Simulation summary

With DFT-LDA, we obtain for MnFePtNi5 (Pmmm) (remark: doubtful: it includes the strain energy of another functional's geometry) an enthalpy of formation of -0.1 eV per atom.
Calculations on MnFePtNi (Pmmm) with DFT (PBEsol) (remark: not the ground state) yield a lattice constant a of 3.626 angstrom, a b of 3.628 angstrom, a lattice parameter c of 3.673 angstrom, a ρ of 12.53 g/cm3, a mean distance to the closest neighbouring atom of 2.565 angstrom and a shortest bond length from Fe to its first coordination sphere of 2.565 angstrom.
With PBE+D3(BJ), we obtain for Cu2PBr (P-6m2) (at 6 GPa) a lattice constant a of 3.859 angstrom, a lattice parameter c of 16.88 angstrom, a ρ of 5.444 g/cm3, a mean distance to the closest neighbouring atom of 2.266 angstrom, a shortest bond length from Cu to its first coordination sphere of 2.228 angstrom and a first-shell Cu bond distance (max.) of 2.494 angstrom.
With PET-OMAD-S (machine-learned potential), we obtain for Sb2AsPO10 (C2) (-2.25% uniaxial strain along [001], other dimensions held) a strain energy of 4.593 meV/atom and a uniaxial stress (tension positive) of -5.047 GPa.
Calculations on GeO2 (Fm-3m) with DFT (PBE) (remark: doubtful) yield a ρ of 6.207 g/cm3. In experiments on GeO2 (α, tetragonal, P42/mnm), the density is 6.239 g/cm³ (293 K).
With DFT-LDA, we obtain for Al3NPAs (P3m1) (-2.4% biaxial strain in the (0001) plane) a V/N of 17 Å^3/atom.
With PET-MAD-S 1.6 (machine-learned potential), we obtain for Li12Au4SO11 (Amm2) (+0.75% uniaxial strain along [010]) a V/N of 11 Å^3/atom.
With PBE+D3(BJ), we obtain for Ga2S2Te (I41md) a calculated direct gap E_g,dir of 2.200 eV.
With RPBE, we obtain for Li2IBr (P4/mmm) a calculated direct gap E_g,dir of 4.431 eV.
With rev-vdW-DF2, we obtain for GeSc4Te7 (P-3m1) (-1.6% biaxial strain in the (0001) plane) a lattice constant a of 4.062 angstrom, a lattice parameter c of 23.98 angstrom, a ρ of 5.553 g/cm3, a mean distance to the closest neighbouring atom of 2.873 angstrom, a shortest bond length from Te to its first coordination sphere of 2.824 angstrom and a first-shell Te bond distance (max.) of 3.035 angstrom.
Calculations on CdSn2SSe2 (P3m1) with PET-OMAD-S (machine-learned potential) yield a polycrystalline shear modulus in the Voigt-Reuss-Hill approximation of 21.02 GPa, a modulus of elasticity (Hill average) of 56.44 GPa, a C11 of 85.62 GPa, a C12 of 44.49 GPa, a C13 of 49.62 GPa and a C33 of 78.13 GPa.
With DFT (r2SCAN), we obtain for VNbSiN (R3m) (at 4.5 GPa) a V/N of 12 Å^3/atom.
Calculations on beta-cesium chloride with PBE0 yield a calculated direct gap E_g,dir of 6.941 eV. In the lab, CsCl (Pm-3m) shows a band gap of 8.3 eV.
With revTPSS, we obtain for La3Pt3Sb4 (I-43d) a density of electronic states g(E) within roughly 0.4 eV on either side of the Fermi level of 0.788 states/eV per atom.
With DFT (PBEsol), we obtain for MgCu2-type HfMo2 a V/N of 17 Å^3/atom. Experiment gives HfMo2 (Fd-3m) a volume of 17.90 Å³/atom (diffraction).
Calculations on a sheet of TiSnSSe3 with DFT (PBE) yield a lattice constant a of 3.642 angstrom, a b of 6.589 angstrom, a mean distance to the closest neighbouring atom of 2.546 angstrom, a separation of the outermost nuclei along the surface normal of 3.122 angstrom, a shortest bond length from Sn to its first coordination sphere of 2.652 angstrom and a first-shell Sn bond distance (max.) of 2.859 angstrom.
With PET-OMat-S+D3(BJ) (machine-learned potential), we obtain for ordered GaSe0.5S0.5 (R3m) (remark: without LO-TO splitting) a highest optical phonon frequency at Γ of 327 cm⁻¹. As measured, GaSe0.5S0.5 (alloy, layered hexagonal, P63/mmc) has a highest zone-centre phonon of 340 cm⁻¹ (Raman spectroscopy).
Calculations on fluorite-type PtGa2 with DFT-LDA yield a density of electronic states g(E) within roughly 0.2 eV on either side of the Fermi level of 0.378 states/eV per atom, an average Fermi velocity of 10.61 10⁵ m/s, a polycrystalline shear modulus in the Voigt-Reuss-Hill approximation of 21.89 GPa, a modulus of elasticity (Hill average) of 62.39 GPa, a C11 of 158.3 GPa and a C12 of 128.0 GPa.
Calculations on TaMoCuAl5 (P4/mmm) (-3% biaxial strain in the (001) plane) with rSCAN yield a density of electronic states g(E) within roughly 0.2 eV on either side of the Fermi level of 0.278 states/eV per atom.
With SCAN, we obtain for ω-tungsten diboride (-2.4% biaxial strain in the (10-10) plane) a density of electronic states g(E) within roughly 0.4 eV on either side of the Fermi level of 0.235 states/eV per atom.
With rSCAN, we obtain for a sheet of Cd2AsCl (remark: doubtful: the gap is so narrow that the bands may be crossed or inverted) a calculated direct gap E_g,dir of 0.054 eV.
With DFT (PBE), we obtain for MgHfTiO5 (Amm2) (remark: doubtful: it includes the strain energy of another functional's geometry) an enthalpy of formation of -3.1 eV per atom.
With PBE+U, we obtain for CaFeTaO5 (C2/c) a magnetic moment per atom of 0.0 Bohr magnetons per atom.
Calculations on TaVN2 (P3m1) with TPSS yield a density of electronic states g(E) within roughly 0.2 eV on either side of the Fermi level of 0.402 states/eV per atom and an average Fermi velocity of 2.605 10⁵ m/s.
Calculations on LaTaFe4Si4 (C2/m) with SevenNet-0 (machine-learned potential) yield an enthalpy of formation of -0.5 eV per atom.
Calculations on Ti4Ru5Ni (P4/mmm) with DFT (PBE) yield a density of electronic states g(E) within roughly 0.2 eV on either side of the Fermi level of 0.745 states/eV per atom, a spin polarization around the Fermi energy of -12.97 % and a largest on-site spin moment of 0.631 μB.
Calculations on Fe3Al3S4O4 (R3m) with DFT (PBE) yield an enthalpy of formation of -1.1 eV per atom.
With rigid-ion Morse (force field), we obtain for MgO (Fm-3m) (+2.4% biaxial strain in the (111) plane, other dimensions held) a strain energy of 13.04 meV/atom and a direction-averaged in-plane stress σ_ip (positive for tension) of 8.628 GPa.
With GW (G0W0 from PBE), we obtain for 2H-SiC (P63mc) (+2% biaxial strain in the (0001) plane) a calculated direct gap E_g,dir of 4.696 eV. In experiments on unstrained SiC (3C, F-43m), the smallest direct gap is 6.0 eV (298 K).
With DFT (PBEsol), we obtain for Zr4O7Te (Pmm2) an enthalpy of formation of -3.0 eV per atom.
With DFT (PBEsol), we obtain for AgAuO (Cmme) a V/N of 17 Å^3/atom.
Calculations on gamma-lithium arsenate (-1.5% biaxial strain in the (001) plane) with SevenNet-0+D3(BJ) (machine-learned potential) yield a strain energy of 1.992 meV/atom and a direction-averaged in-plane stress σ_ip (positive for tension) of -2.003 GPa.